DFT results

Ba3AlP3 [Cmce, No. 64]; DFT (r2SCAN); net spin moment: 0.00 μB per atom
Pt3GaB [R32, No. 155]; DFT (r2SCAN); net spin moment: 0.00 μB per atom
Mg3Ta2O8 [C2/c]; hybrid DFT (HSE06); net spin moment: 0.00 μB per atom
Zr3ON [R-3], (10-11) surface; DFT (r2SCAN); surface energy: 1.88 J/m^2
EuI3 [Cmcm]; r2SCAN+rVV10; sliding energy barrier: 4.26 meV Å⁻²; sliding energy barrier (higher value if there are two interlayer gaps): 4.26 meV Å⁻²
rock-salt baria, (1 0 0) face; DFT (r2SCAN); H2O adsorption energy (r2SCAN): -0.75 eV
Y3AgN [Imma, No. 74]; DFT (r2SCAN); mean atomic volume: 21.6 Å3/atom
ThPd2Si2 [I4/mmm, No. 139]; DFT (r2SCAN); ΔH_f: -0.96 eV per atom
MnFe8 [Fmmm, No. 69]; DFT (r2SCAN); maximum on-site magnetic moment: 3.10 μB; saturation magnetization: 0.00 T; magnitude of the spin polarization at the Fermi level: 0.00 %; energy by which FM order is favored over the best competing order: -6 meV per magnetic atom
K2Mo3O10 (dipotassium trimolybdate) [C2/c, No. 15]; hybrid DFT (HSE06); calculated electronic band gap: 4.85 eV
beta-sodium metagallate; DFT (r2SCAN); energy separation to the next conduction band at the CBM: 3.73 eV; smallest separation ΔE_min to the next band for near-edge hole states: 0.00 eV; m_h* along the lightest direction: 1.83 m_0; maximum eigenvalue of the hole effective-mass tensor: 7.99 m_0; splitting between the spin-up and spin-down valence band maxima: 0.00 eV; splitting between the top two valence bands at the VBM: 0.05 eV
PrIr2Zn4 [P4_2/mnm, No. 136], (1 1 0) face; DFT (r2SCAN) (remark: on (110), next to Ir); final-state energy for H2 dissociation onto adjacent sites (r2SCAN): -1.00 eV
Tl9SmTe6 [I4/m, No. 87], (1 0 1) face; r2SCAN+rVV10; surface energy: 0.32 J/m^2
Ag2HgGeTeSe3 [P1, No. 1]; DFT (r2SCAN); r2SCAN high-frequency relative permittivity: 10.49
InAl2N3 [Cm, No. 8], (1 0 1) face; band alignment in G0W0 (on r2SCAN's bands) (remark: from the mean of two faces 1.4 eV apart); E_vac − E_VBM (G0W0, lowest-energy surface): 6.50 eV; electron affinity χ at the G_0W_0 level: 3.23 eV
K3SbSeS3 [Cmc21], (110) surface; DFT (r2SCAN); surface energy: 0.25 J/m^2
TmPtCuSi2 [P4/nmm, No. 129]; DFT (r2SCAN); average energy of a set of vacancies: 1.50 eV
Hf5VSb2 [I4/mcm]; DFT (r2SCAN); mean atomic volume: 21.0 Å3/atom
monoclinic tridymite (silicon(IV) oxide) [Cc, No. 9], C interstitial defect (C_i); DFT (r2SCAN); change in total magnetic moment of the cell on adding one C atom: 0.00 μB
Mn2Co5SiB2 [P4/mbm, No. 127]; DFT (r2SCAN); maximum on-site magnetic moment: 3.39 μB; saturation magnetization: 1.14 T; magnitude of the spin polarization at the Fermi level: 26 %; energy by which FM order is favored over the best competing order: 50 meV per magnetic atom
C11b Ti2Pd; the RPA on formation and cohesion (on r2SCAN's orbitals); RPA atomization energy per atom: 4.71 eV per atom
sodalite-type C4A3; DFT (r2SCAN); ΔH_f: -3.28 eV per atom
schafarzikite-type MnSb2O4; r2SCAN+U; ρ_calc: 5.22 g/cm^3; E_compound − E_competing phases: -34 meV atom⁻¹ [measured: density 5.31 g/cm³ (Pb3O4 type, X-ray density)]
Sr2PdSn6 [Cmce, No. 64], (1 1 3) face; DFT (r2SCAN); surface energy: 0.74 J/m^2
KCOF3 (potassium trifluoromethanolate) [P2_1/c, No. 14]; hybrid DFT (HSE06); calculated direct gap E_g^dir: 8.83 eV
inverse perovskite Ca3PbO, (1 0 0) face; r2SCAN+rVV10 (remark: may be polar); surface energy: 1.16 J/m^2
β-germanium disulphide, vanadium incorporated on the Ge sublattice; r2SCAN+rVV10, against HSE06's band edges; donor level below the CBM: 2.58 eV; acceptor CTL w.r.t. VBM: 2.14 eV; min(E_T − E_V, E_C − E_T) for the deepest defect level: 1.33 eV
CaNi5 [P6/mmm, No. 191]; DFT (r2SCAN); shear modulus of elasticity: 72 GPa; Young's modulus of elasticity: 184 GPa
Sc2Te [Pnma, No. 62], (0 0 1) face; DFT (r2SCAN); surface energy: 0.98 J/m^2
Cu2Ga2Se3S [C2, No. 5]; an optimally tuned hybrid with spin-orbit coupling; calculated electronic band gap: 1.67 eV [measured: CuGaS0.5Se1.5 (alloy, I-42d): band gap 1.87 eV (experimental value quoted from Samanta)]
CuCdGaS3 [Cm], (51-2) surface; DFT (r2SCAN); surface energy: 0.50 J/m^2
NbCoGe [Pnma]; DFT-PBEsol; bulk elastic modulus: 221 GPa